Computed values

monoclinic LiTa3O8 (P2, monoclinic) by r2SCAN meta-GGA => bulk modulus 140 GPa
orthorhombic SrNi10Sb6 (Pnma, orthorhombic) by r2SCAN meta-GGA => bulk modulus 106 GPa
CuS2 (Pnnm), (010) surface by RPBE => hydrogen adsorption energy calculated with the RPBE functional 0.24 eV, RPBE adsorption energy of OH 1.21 eV, E_ads(H) − E_ads(OH) (RPBE) -0.97 eV
orthorhombic TiCuGe(013) (Pnma, orthorhombic) by r2SCAN meta-GGA => surface energy 1.74 J/m2
orthorhombic SrZnO2 (Pnma, orthorhombic) by HSE06 hybrid DFT => calculated band gap Eg 3.89 eV; vs measured: SrZnO2 (Pnma): band gap 3.95 eV (nanostructure, optical absorption edge)
Ca2BiVO6 (Cmc21) by r²SCAN+rVV10 => volume 14.4 Å³ per atom
triclinic Pb15Zr16TaO48 (P1, triclinic) by r2SCAN meta-GGA => largest atom-resolved magnetic moment 0.79 μ_B, saturation magnetization 0.00 T, energy of the lowest non-ferromagnetic order relative to the ferromagnetic state -1 meV per magnetic atom
arsenopyrite-type FeAsTe by r2SCAN meta-GGA => crystallographic density Dx 7.98 g/cm3, E_compound − E_competing phases -4 meV/atom, cohesive energy per atom 3.38 eV per atom; vs measured: density 7.98 g/cm³ (arsenopyrite type, 298 K, X-ray density)
cubic Cu3AsS4 (P-43m, cubic) by r2SCAN meta-GGA => crystallographic density Dx 4.50 g/cm3, E_compound − E_competing phases 37 meV/atom, cohesive energy per atom 3.57 eV per atom, D(EF) 0.24 per eV per atom; vs measured: Cu3AsS4 (enargite, Pmn21): density 4.4 g/cm³ (specific gravity)
monoclinic KIn5S8 (C2/m, monoclinic) by r²SCAN+rVV10 => crystallographic density Dx 4.39 g/cm3, E_compound − E_competing phases -5 meV/atom, cohesive energy per atom 3.65 eV per atom
orthorhombic Ga2VO4 (Imma, orthorhombic) by r²SCAN+U => formation energy -2.17 eV per atom
Cu2GaAlTe4 (C2) by r²SCAN+rVV10 => volume 27.0 Å³ per atom
Hf2Rh5Sn (Pbam) by r2SCAN meta-GGA => formation energy -0.92 eV per atom
hexagonal Ti3Nb2Ga3(11-21) (P63/mcm, hexagonal) by r2SCAN meta-GGA => surface energy 2.27 J/m2
orthorhombic Gd(SeO3)Cl (Pnma, orthorhombic) by r2SCAN meta-GGA => formation energy -2.18 eV per atom
monoclinic Pd16ZnSi15 (Cm, monoclinic), dilute Zn dopant by r2SCAN meta-GGA => dissolution energy of the dopant -0.39 eV, dopant ΔH_sol at saturation -0.22 eV, volume change per dopant atom -0.1 Å^3, vacancy–solute binding energy Eb -0.22 eV
cubic ordered Sr0.25Ca0.75O (Pm-3m, cubic), point defect Cu_i by r²SCAN, against HSE06's band edges => donor ionisation energy (EC − ED) 0.66 eV, depth ΔE of the deepest defect level from the closer of Ec and Ev 1.08 eV
triclinic Hf15SnO32 (P1, triclinic) by r2SCAN meta-GGA => calculated band gap Eg 4.26 eV
Ba2Mg17 (R-3m) by r2SCAN meta-GGA => shear modulus μ 22 GPa, Young's modulus of elasticity 55 GPa
orthorhombic BaYCuS3 (Cmcm, orthorhombic) by r²SCAN+rVV10 => bulk modulus 62 GPa
monoclinic Ag2ZrF7 (C2/c, monoclinic) by r²SCAN+rVV10 (remark: the magnetic order is undecided) => net magnetization 0.10 Bohr magnetons per atom
orthorhombic BaTm2Te4(101) (Pnma, orthorhombic) by r²SCAN+rVV10 => surface energy 0.73 J/m2
inverse spinel MgGa2O4 (Imma, orthorhombic) by r²SCAN, from the elastic constants => polycrystalline longitudinal sound velocity 7.87 km s⁻¹, transverse elastic wave velocity vt of the polycrystalline material 4.35 km s⁻¹, elastic Debye temperature 663 K
rhombohedral ErNbN2 (R-3m, rhombohedral) by r2SCAN meta-GGA (remark: 4f moments left out) => net magnetization 0.00 Bohr magnetons per atom